Calculated properties

DFT (r2SCAN) predicts that RhSbP in P21/c has a mean atomic volume of 18 Å^3/atom.
DFT (r2SCAN) predicts that Ag2BaSiS4 in #121 has a mean atomic volume of 23 Å^3/atom.
DFT-PBE predicts that CoNiSi in #189 has a mean atomic volume of 11 Å^3/atom.
r2SCAN+U predicts that Mn2(BF4)F3 in #5 has a mean atomic volume of 13 Å^3/atom.
r2SCAN+rVV10 gives LaB3O6 in C2/c a mean atomic volume of 10 Å^3/atom. Measurements on LaB3O6 (C2/c) find a volume of 10.60 Å³/atom (diffraction).
DFT-PBEsol predicts that MgHgO2 in #194 has a mean atomic volume of 13 Å^3/atom.
DFT-PBE gives Co3CdN in #221 a mean atomic volume of 11 Å^3/atom. In the lab, it shows a volume of 11.34 Å³/atom (diffraction).
r2SCAN+rVV10 gives Sn2TaO2F5 in #2 a mean atomic volume of 15 Å^3/atom.
DFT (r2SCAN) gives UZrO4 in #2 a mean atomic volume of 13 Å^3/atom.
r2SCAN+rVV10 gives TlNdTe2 in #166 a mean atomic volume of 36 Å^3/atom.
hybrid DFT (HSE06) predicts that lithium antimonate in #70 has a mean atomic volume of 12 Å^3/atom. Measurements on LiSbO3 (Pnna) find a volume of 10.78 Å³/atom (diffraction).
r2SCAN+U gives NiMnF5 in #71 a mean atomic volume of 13 Å^3/atom.
DFT (r2SCAN) gives NiPtSi in Pnma (no spin) a mean atomic volume of 13 Å^3/atom.
DFT (r2SCAN) gives Re2CoRu in #25 a mean atomic volume of 13 Å^3/atom.
DFT (r2SCAN) gives UOsB4 in #65 a mean atomic volume of 10 Å^3/atom.
hybrid DFT (HSE06) gives Na2Hg(CO3)2 in #148 a mean atomic volume of 12 Å^3/atom.
DFT-PBE gives vacancy-ordered double perovskite cesium hafnium bromide in #225 a mean atomic volume of 39 Å^3/atom.
DFT (r2SCAN) predicts that SrN in Fm-3m has a mean atomic volume of 19 Å^3/atom.
DFT (r2SCAN) predicts that U2Mn3Si in #194 has a mean atomic volume of 16 Å^3/atom.
hybrid DFT (HSE06) gives Y2TeSe2 in #71 a mean atomic volume of 32 Å^3/atom.
hybrid DFT (HSE06) gives Li2SiH6 in #162 a mean atomic volume of 8 Å^3/atom.
DFT (r2SCAN) gives rhombohedral sodium hexafluoroarsenate in #148 a mean atomic volume of 14 Å^3/atom.
r2SCAN+rVV10 predicts that NiMn2VO6 in R3 has a mean atomic volume of 10 Å^3/atom.
DFT (r2SCAN) predicts that KPd2Sb2 in #139 has a mean atomic volume of 25 Å^3/atom.